Simulation summary

AFQMC on cohesion (with the RPA's size correction) run on gamma-magnesium dihydride finished: AFQMC cohesive energy = 2.38 eV atom⁻¹, relative correlation contribution to the cohesive energy = 25 %; vs expt.: MgH2 (P42/mnm): cohesive energy = 658.3 kJ/mol (298.15 K, atomisation enthalpy at 298 K)
r2SCAN+U run on Mn₃YBa₄O₁₂ (R3̄m) (remark: the magnetic order is undecided) finished: largest atomic magnetic moment = 2.54 μB, saturation magnetization = 0.00 T, magnitude of the spin polarisation P at the Fermi energy = 0.0 %, magnetic energy difference ΔE = E_other − EFM (lowest-energy other order) = -4 meV per magnetic atom
r2SCAN+U run on CrLi₂O₃ (Cmc2₁) finished: largest atomic magnetic moment = 1.53 μB, saturation magnetization = 0.37 T, magnetic energy difference ΔE = E_other − EFM (lowest-energy other order) = 1 meV per magnetic atom
r2SCAN run on Ba2PbWO6 (I4/m) finished: enthalpy of formation = -2.54 eV atom⁻¹
DD-r2SCANH with spin-orbit coupling run on TaAlPb₂O₆ (Fm3̄m) finished: calculated E_gap = 3.87 eV
r2SCAN+U+rVV10 run on CdI2-type vanadous chloride finished: net magnetic moment μ = 0.00 μ_B/atom
r2SCAN run on Lu₂NbO₆H (P1̄), no spin finished: volume per atom = 11.2 Å3/atom
r2SCAN+U+rVV10 run on RuCoBr₆ (C2) finished: volume per atom = 26.7 Å3/atom
r2SCAN+U run on Mo₂V₃Fe₃O₁₈ (P2₁/m) finished: crystallographic density Dx = 2.70 g/cm3, energy relative to competing phases = 30 meV/atom
r2SCAN run on (101̄3)-oriented GaTa₄C₃ surface (P3m1) finished: specific surface energy = 1.97 J/m2
PBE run on AuNaS (Fddd) finished: bulk modulus B = 34 GPa
r2SCAN run on HgLu₂F₆ (Fm3̄m) finished: enthalpy of formation = -3.75 eV atom⁻¹
r2SCAN run on ScLiS₂ (I4₁/amd) finished: crystallographic density Dx = 2.71 g/cm3, crystal binding energy relative to isolated atoms = 4.88 eV atom⁻¹
r2SCAN+rVV10 run on HgAg₃CsTe₃ (Cmme) finished: enthalpy of formation = -0.35 eV atom⁻¹
r2SCAN+rVV10 run on Mn₅O₈ (C2/m) finished: largest atomic magnetic moment = 3.94 μB, saturation magnetization = 0.00 T, magnetic energy difference ΔE = E_other − EFM (lowest-energy other order) = -46 meV per magnetic atom; vs expt.: ordered moment = 3.8 μB (for Mn, give or take 0.2, the largest of three sites, at 9 K, by neutron diffraction, on a powder)
HSE06 run on boron fluoride oxide (Pbca) finished: calculated E_gap = 11.33 eV